First-principles data

* BaRu₂O₆ in F222: r2SCAN enthalpy of formation -1.60 eV per atom
* Sc₂HfCuP₃ in P-6m2: PBE enthalpy of formation -1.20 eV per atom
* Na3ThCl6F in P63mc: r²SCAN+rVV10 enthalpy of formation -2.52 eV per atom
* B4CS4 in I-4: r2SCAN enthalpy of formation -0.35 eV per atom
* VPO₄·H₂O in C2/c: r²SCAN+U+rVV10 enthalpy of formation -2.10 eV per atom
* LiBC in P-6m2: PBE enthalpy of formation -0.37 eV per atom
* KS (dipotassium disulfide) in P-62m: r2SCAN enthalpy of formation -1.11 eV per atom; vs expt.: formation enthalpy -432 kJ/mol for K2S2 (powder, 298.15 K, National Bureau of Standards selected value from evaluated thermochemical measurements)
* CsRbAu2O2 in Fmm2: r2SCAN enthalpy of formation -0.93 eV per atom